- CTi2O6 (space group C222): GGA-PBE (remark: doubtful) orientationally averaged effective hole mass (harmonic average) 2.074 m₀
- Ti2GeSi3 (space group C2), -4.5% biaxial strain in the (001) plane: PET-OMat-S (machine-learned potential) atomic volume 13.6 A^3/atom
- AgAlTe2 (space group I-42d): PBE+D3(BJ) atomic volume 30.6 A^3/atom [experimental value: volume 29.31 Å³/atom (diffraction)]
- Sb2Se2Te, sheet, +1.5% uniaxial strain in its plane, at right angles to a shortest lattice vector: r²SCAN+D4 computed smallest valence-to-conduction band gap at the same k-point 1.177 eV
- NbMo (space group Pm-3m): LDA computed band gap E_g 0.00 eV
- MgCd3O4 (space group P-43m): vdW-DF2 computed band gap E_g 0.55 eV
- Li4WO4 (space group I4/m): CHGNet 0.3.0 (machine-learned potential) C44 11.14 GPa, VRH Poisson's ratio 0.321, speed of sound (longitudinal, polycrystalline) 3.817 km/s, polycrystalline shear wave velocity 1.959 km/s, Debye characteristic temperature from elastic data 293.6 K
- Al5GaAs4Sb2 (space group P1), -1% biaxial strain in the (100) plane: LDA orientationally averaged effective hole mass (harmonic average) 0.166 m₀